Calculated properties

We ran GW (G0W0 from r²SCAN) on NaNbOF4 in C2 and found that its calculated Eg is 7.53 eV.
When PdPtI8 in Pmmm is calculated with HSE, the calculated Eg is 0.00 eV.
When ThHgSbP in P3m1 is calculated with HSE, the calculated Eg is 0.95 eV.
We ran HSE on K2SiH2F4 in Imm2 and found that its calculated Eg is 7.40 eV.
We ran HSE on brucite (Mg(OH)2) and found that its calculated Eg is 6.22 eV.
When KAuF6 in R-3 is calculated with HSE, the calculated Eg is 4.43 eV.
We ran DD-r²SCANH with spin-orbit coupling on NaSnN in P63mc and found that its calculated Eg is 2.02 eV.
We ran HSE on CsRbS in Pnma and found that its calculated Eg is 3.32 eV.
When MgBr2 in R-3m is calculated with HSE, the calculated Eg is 5.60 eV. Measurements on MgBr2 (P-3m1) find a band gap of 8.2 eV.
When HfSnO4 in Cmmm is calculated with HSE, the calculated Eg is 4.15 eV.
We ran HSE on NaPa3O8 in I4/mmm and found that its calculated Eg is 4.23 eV.
When SrCd2P2 in P-3m1 is calculated with r²SCAN+rVV10, the calculated Eg is 1.24 eV. Experiment gives it a band gap of 1.29 eV (a direct gap, at 298 K, by photoluminescence, on a powder).